DFT (r2SCAN) gives tetragonal GaAl2N3 (P4/nmm, no. 129) an average volume per atom of 8.6 Å^3/atom. DFT (r2SCAN) gives cubic Cd3HgSe4 (P-43m, no. 215) an average volume per atom of 29.0 Å^3/atom. DFT (r2SCAN) predicts that tetragonal Ni2CuZn5 (I4/mmm, no. 139) has a unit cell dimension a of 5.276 Å, a cell length c of 7.059 Å, a crystal density of 8.584 g/cm³ and a mean nearest-neighbour distance of 2.568 Å. DFT (r2SCAN) predicts that tetragonal Y2Ru2GeSi (P4mm, no. 99) (at 4 GPa) has a lowest ω_opt(Γ) (< 0 if imaginary) of 132.8 cm^-1. evGW0@r2SCAN gives GaSb (P42/mnm) a calculated Eg (direct) of 0.979 eV. Experimentally, GaSb (F-43m) has a band gap of 0.73 eV (298 K). optB88-vdW predicts that tetragonal MgLaAl2 (P4/mmm, no. 123) has a formation energy per atom of -0.29 eV/atom. OFR2 gives Ba2PtSi (R3m) an average volume per atom of 35.9 Å^3/atom. rev-vdW-DF2 gives orthorhombic Ag2FeSnS4 (Fmm2, no. 42) a magnetic moment of 0.00 μ_B/atom. DFT-PBEsol predicts that tetragonal Ga2NAs (P-4m2, no. 115) (on the lattice of Ga2NP) has a lowest ω_opt(Γ) (< 0 if imaginary) of 47.36 cm^-1. DFT (LDA) predicts that tetragonal InGa3P2Bi2 (P-4m2, no. 115) has a formation energy per atom of -0.06 eV/atom. PET-OMat-S (machine-learned potential) gives hcp Ag (P63/mmc) (+6.75% shear strain between [0001] and [11-20]) a total energy per atom referenced to zero strain of 5.949 meV atom⁻¹ and a τ_shear of 1.554 GPa. hybrid DFT (HSE06) predicts that SrFe2S4 (I4/m) (on the lattice of BaFe2S4) has a magnetic moment of 0.00 μ_B/atom. PET-OMAD-S (machine-learned potential) gives tetragonal CaCdF4 (P4/mmm, no. 123) an average lattice thermal conductivity at 300 K of 3.570 W/mK, a phonon thermal conductivity κph in the plane normal to c at 300 K of 3.716 W/mK, a c-axis lattice thermal conductivity at 300 K of 3.277 W/mK and an orientation-averaged phonon thermal conductivity at 300 K for isotopically pure material of 3.579 W/mK. DFT (r2SCAN) predicts that triclinic SrCu2GeS3Se (P1, no. 1) has a vt (polycrystal) of 2.143 km/s and a Debye characteristic temperature from elastic data of 254.7 K. hybrid DFT (HSE06) gives monoclinic GaSb4As5 (Cm, no. 8) a calculated Eg (direct) of 1.530 eV. rMS-RPBEl predicts that orthorhombic SnC (Imm2, no. 44) has an electronic density of states near the Fermi level (within about 0.2 eV) of 0.218 states/eV per atom. GFN1-xTB (tight binding) gives trigonal Si2GeSn (P3m1, no. 156) (-2% biaxial strain in the (10-10) plane) a total energy per atom referenced to zero strain of 8.462 meV atom⁻¹ and a mean in-plane stress (negative in compression) of -2.730 GPa. DFT-PBEsol gives Ti3W3Au2 (R32) (remark: doubtful) a phonon-limited in-plane resistivity ρab at 300 K of 155.6 uOhm cm, a c-axis electron-phonon resistivity at 300 K of 136.9 uOhm cm, an electron-phonon mass enhancement parameter λ of 1.119 and an electron MFP at 300 K of 1.239 nm. PET-MAD-S 1.6 (machine-learned potential) predicts that orthorhombic In4P3Sb (Pmm2, no. 25) has a G_VRH of 27.16 GPa, a VRH-averaged elastic modulus E of 70.51 GPa, a Poisson's ratio (Hill) of 0.298, an empirical-model Hv of 4.102 GPa, a polycrystalline P-wave velocity of 4.327 km/s and a vt (polycrystal) of 2.322 km/s. MACE-MPA-0 (machine-learned potential) predicts that monoclinic CaS2 (C2/c, no. 15) (remark: without LO-TO splitting) has a highest optical phonon frequency at Γ of 384 cm^-1. DFT (LDA) predicts that tetragonal TiCoSi (P4/nmm, no. 129) has a lowest ω_opt(Γ) (< 0 if imaginary) of 172.5 cm^-1. DFT (r2SCAN) predicts that ZrSi2-type HfSi2 has a unit cell dimension a of 3.656 Å, a lattice parameter b of 14.59 Å, a cell length c of 3.642 Å, a crystal density of 8.024 g/cm³ and a mean nearest-neighbour distance of 2.554 Å. When HfSi2 (Cmcm) is measured, a = 3.677, b = 14.55, c = 3.649 Å (X-ray diffraction, on the paper's own axes) and the density is 8.02 g/cm³. DFT-PBEsol predicts that GeSi7 (Pmm2) (+2% uniaxial strain along [001]) has a total energy per atom referenced to zero strain of 3.002 meV atom⁻¹ and a uniaxial stress (tension positive) of 2.406 GPa. hybrid DFT (HSE06) predicts that Rb2PdF3Br (Amm2) has a formation energy per atom of -2.08 eV/atom.